{"compound": "zircon scandium vanadate", "system": "Sb_Sc center, 1 in 6", "measured": "undoped ScVO4 (I41/amd): optical gap = 3.49 eV (77 K, lowest band of the luminescence excitation spectrum)", "method": "r2SCAN", "calculated maximum bandgap in the neighbourhood of the Fermi energy [eV]": 1.642, "calculated E_gap (HOMO-LUMO) [eV]": 1.642}
{"compound": "magnesium yttrium copper germanide (Mg2YCu2Ge2)", "space_group": "R-3m", "system": "Si_Ge center, 1 in 14", "method": "r²SCAN+rVV10+SOC", "remark": "doubtful: it includes the strain energy of another functional's geometry", "substitutional energy [eV]": 0.0}
{"compound": "barium strontium calcium sulfide (Ba2SrCaS4)", "space_group": "Cmmm", "method": "r2SCAN", "θ_D^el [K]": 304.1}
{"compound": "Mo-Mn-Fe-Ga compound MoMnFeGa", "space_group": "F-43m", "system": "(110)-oriented surface, 8.2 Å film", "method": "MACE-MPA-0 (machine-learned potential)", "E_surf [J/m^2]": 2.0}
{"compound": "zirconium lead sulfide (Zr5Pb3S)", "space_group": "P63/mcm", "system": "P_S center, 1 in 4", "method": "PBEsol", "substitutional energy [eV]": 0.5}
{"compound": "Fe-Ga compound FeGa5", "space_group": "I4/mcm", "system": "Mn_Fe center, 1 in 8", "method": "r2SCAN", "substitutional energy [eV]": -0.1}
{"compound": "Mn-Fe-Pd-Co compound Mn2FePdCo2", "space_group": "P4mm", "method": "r2SCAN", "DOS within ~0.4 eV of E_F [states/eV per atom]": 0.418, "spin polarisation in the vicinity of the Fermi level [%]": 4.36, "largest local magnetic moment (spin contribution) [Bohr magnetons]": 3.757}
{"compound": "hafnium niobium telluride (Hf2NbTe6)", "space_group": "C2/m", "system": "2D slab, 2 layers", "method": "rVV10", "WF [eV]": 4.8}
{"compound": "barium copper phosphide (BaCu4P2)", "space_group": "C2/m", "system": "(110)-oriented surface, 3.8 Å film", "method": "HSEsol+SOC", "calculated E_g [eV]": 0.0}
{"compound": "SnTeS4", "system": "neutral Vac_Sn center in a sheet, 36-atom cell", "method": "HLE16", "CBM depth below vacuum [eV]": 7.6}
{"compound": "Mg-Sc-Cu compound Mg2Sc3Cu", "space_group": "P4/mmm", "system": "(110)-oriented surface, 4.6 Å film", "method": "LDA", "DOS within ~0.2 eV of E_F [states/eV per atom]": 1.066}
{"compound": "K2Mo3As3", "space_group": "P-6m2", "system": "W substituting for Mo (site 2 of 2), 1 in 12", "method": "BEEF-vdW", "remark": "doubtful: it includes the strain energy of another functional's geometry", "substitutional energy [eV]": 0.4}
{"compound": "Fe-Ni compound Fe3Ni5", "space_group": "Cmmm", "method": "HSE06", "DOS within ~0.4 eV of E_F [states/eV per atom]": 0.269, "spin polarisation in the vicinity of the Fermi level [%]": -15.24, "largest local magnetic moment (spin contribution) [Bohr magnetons]": 3.467}
{"compound": "rhombohedral graphite (carbon)", "system": "Ge_C center, 1 in 50", "measured": "undoped C (phase not stated): band gap = 5.4 eV", "method": "HSE12s", "calculated maximum bandgap in the neighbourhood of the Fermi energy [eV]": 0.380, "calculated E_gap (HOMO-LUMO) [eV]": 0.380}
{"compound": "Nb-Fe-Ga compound Nb2FeGa3", "space_group": "P63/mmc", "system": "(10-10)-oriented surface, 13.1 Å film", "method": "PBEsol+DMFT", "largest long-lived d-shell local moment in the paramagnetic state [Bohr magnetons]": 0.969, "max. d-shell μ_inst [Bohr magnetons]": 1.966, "quasiparticle mass enhancement": 1.561}
{"compound": "TaCo2B4", "space_group": "Immm", "system": "(001) surface, 18.5 Å film", "method": "HISS", "DOS within ~0.2 eV of E_F [states/eV per atom]": 0.259}
{"compound": "Sc3RhAu2", "space_group": "P4/mmm", "system": "neutral Sc vacancy (next to 4 Au, 4 Rh and 6 Sc), 24-atom cell, from the pure elements", "method": "PET-MAD-S 1.6 (machine-learned potential)", "E_f [eV]": 2.7}
{"compound": "ZrCoBC", "system": "(100) slab, about 10 Å thick (on the ordered crystal's own axes), with Pt for the outermost Co", "method": "PBEsol", "DOS within ~0.2 eV of E_F [states/eV per atom]": 0.390}
{"compound": "Pt3S2TeSe3", "system": "2D slab", "method": "r2SCAN", "heat of formation [eV per atom]": -0.4}
{"compound": "Zn7SeTe6", "space_group": "R3m", "system": "neutral Vac_Te center (site 1 of 6), 42-atom cell, from the pure elements", "method": "HSE06", "remark": "doubtful: it includes the strain energy of another functional's geometry", "E_f [eV]": 3.2}
{"compound": "CuAgHgSiS4", "space_group": "Pc", "method": "PET-OMat-S (machine-learned potential)", "speed of sound (shear waves, polycrystal) [km/s]": 2.035, "θ_D^el [K]": 245.8}
{"compound": "BeZnTe2", "space_group": "P-4m2", "system": "neutral H interstitial, 32-atom cell", "method": "r²SCAN+D3(BJ)", "cell spin magnetic moment [Bohr magnetons]": 1, "largest local magnetic moment (spin contribution) [Bohr magnetons]": 0.148}
{"compound": "Co-Pt-Cu compound Co2Pt3Cu3", "space_group": "R3m", "system": "Ga_Co center (next to 6 Co and 6 Cu), 12.5% Ga", "method": "PBEsol", "DOS within ~0.4 eV of E_F [states/eV per atom]": 0.915, "spin polarisation in the vicinity of the Fermi level [%]": -35.83, "cell spin magnetic moment [Bohr magnetons]": 12.73, "largest local magnetic moment (spin contribution) [Bohr magnetons]": 1.807}
{"compound": "LaMnAl3", "space_group": "R-3m", "system": "Mg substituting for Mn, 1 in 7", "method": "r²SCAN+rVV10", "substitutional energy [eV]": 2.8}